Calculated properties

Within r²SCAN+rVV10, Hf2BCl2 [R-3m, no. 166] is found to have an average volume per atom of 18.5 Å³/atom.
TiAl3-type TaPt3 was studied in r2SCAN meta-GGA, where its average volume per atom equals 15.6 Å³/atom. Measurements on TaPt3 (Pmmn) find a volume of 15.39 Å³/atom (diffraction).
Within r²SCAN+rVV10, CoGaO3 [R3c, no. 161] is found to have an average volume per atom of 9.0 Å³/atom.
Sc3IrC4 [C2/m, no. 12] was studied in r2SCAN meta-GGA, where its average volume per atom equals 11.6 Å³/atom. In experiments on it, the volume is 11.57 Å³/atom (diffraction).
Within r2SCAN meta-GGA, ScHfSb [I4/mmm] is found to have an average volume per atom of 22.7 Å³/atom.
Within r2SCAN meta-GGA, K4ZrTiO6 [Cm] is found to have an average volume per atom of 16.9 Å³/atom.
Within r²SCAN+rVV10, NaLi3Zn2Cl8 [P1] is found to have an average volume per atom of 23.8 Å³/atom.
Within r2SCAN meta-GGA, FeInN2 [Pna2_1, no. 33] is found to have an average volume per atom of 13.3 Å³/atom.
Pt2Ga3Al [Pn-3m, no. 224] was studied in r²SCAN+rVV10, where its average volume per atom equals 17.2 Å³/atom.
RaRu2B2 [I4/mmm, no. 139] was studied in r2SCAN meta-GGA, where its average volume per atom equals 18.8 Å³/atom.
Hg2GeSe4 [I-42m, no. 121] was studied in r²SCAN+rVV10, where its average volume per atom equals 27.8 Å³/atom. In the lab, Hg2GeSe4 (I-4) shows a volume of 25.87 Å³/atom (150 K, diffraction).
ThPd [Cmcm, no. 63] was studied in r2SCAN meta-GGA, where its average volume per atom equals 24.7 Å³/atom. As measured, ThPd (Pnma) has a volume of 24.25 Å³/atom (diffraction).
Zr2CSb2 [P-3m1] was studied in r²SCAN+rVV10, where its average volume per atom equals 21.4 Å³/atom.
Within DFT (PBEsol), RbK4BH4 [Pmmn, no. 59] is found to have an average volume per atom of 36.7 Å³/atom.
Within r2SCAN meta-GGA, YNi4B4 [P4_2/nmc, no. 137] is found to have an average volume per atom of 9.8 Å³/atom.
Within r2SCAN meta-GGA, SrPO3F (strontium monofluorophosphate) [P2_1/c, no. 14] is found to have an average volume per atom of 13.7 Å³/atom.
Within r²SCAN+rVV10, Nb2SbO7F [Cmmm, no. 65] is found to have an average volume per atom of 11.9 Å³/atom.
Within DFT (PBEsol), Rh3Pt4Cu2 [P-3m1, no. 164] is found to have an average volume per atom of 13.8 Å³/atom.
TmNiSn [Pnma, no. 62] was studied in r2SCAN meta-GGA, where its average volume per atom equals 19.5 Å³/atom.
TlSnS [P-3m1, no. 164] was studied in r²SCAN+rVV10, where its average volume per atom equals 33.4 Å³/atom.
LaO(ClO2) [Pcca, no. 54] was studied in r²SCAN+rVV10, where its average volume per atom equals 15.5 Å³/atom.
ScPtZn [Pnma, no. 62] was studied in r²SCAN+rVV10, where its average volume per atom equals 17.0 Å³/atom.
CsNaSb2S4 [P2/c] was studied in r²SCAN+rVV10, where its average volume per atom equals 29.3 Å³/atom.
Within optB86b-vdW, InSnSeBr [P4/nmm, no. 129] is found to have an average volume per atom of 30.9 Å³/atom.